Computed values

formula, space group, theory, result, measured
GdAl₃C₃, P6₃/mmc, r²SCAN, theoretical VBM–CBM gap 0.00 eV, -
RbCrCl3, P3121, PBE+U, volumetric mass density 3.01 g/cm3, -
demartinite (K₂SiF₆), -, r²SCAN, volumetric mass density 2.95 g/cm3; energy relative to the most stable decomposition products -73 meV atom⁻¹; cohesive energy Ec 4.71 eV/atom, "K2SiF6 (hieratite, Fm-3m): density = 2.665 g/cm³"
Ca₂Sn, Pnma, HSE06, theoretical Eg^dir 0.39 eV, "band gap = 0.9 eV (298 K, from conductivity slope or optical absorption edge, not stated which)"
CsLaTe₄, P4/nbm, HSE06, theoretical VBM–CBM gap 1.01 eV, -
BrCl, P-1, r²SCAN+rVV10, volumetric mass density 3.13 g/cm3; energy relative to the most stable decomposition products 97 meV atom⁻¹; cohesive energy Ec 1.43 eV/atom, -
TlBAs2, I-42d, r²SCAN, theoretical VBM–CBM gap 0.26 eV, -
Li₂HfS₃, P2₁/m, rev-vdW-DF2, atomic volume 17.6 Å^3/atom, -
RbFe₂Cl₆, P-6m2, r²SCAN+U, theoretical VBM–CBM gap 0.68 eV, -
HgInGaTe₄, I-4, r²SCAN+rVV10, volumetric mass density 6.39 g/cm3; energy relative to the most stable decomposition products -4 meV atom⁻¹; cohesive energy Ec 2.71 eV/atom, -
Ba2TiO4, P21/m, PBE, atomic volume 19.4 Å^3/atom, Ba2TiO4 (P21/c): volume = 17.65 Å³/atom (diffraction)
SrOs₂P₂, I4/mmm, r²SCAN, shear modulus of elasticity 52 GPa; Young's modulus 134 GPa, -